CuC2N8·H2O (C2/c): theory against experiment

Volume
- calculated, r2SCAN meta-GGA: 10.38 Å³/atom
- lab: 10.31 Å³/atom (153 K, diffraction)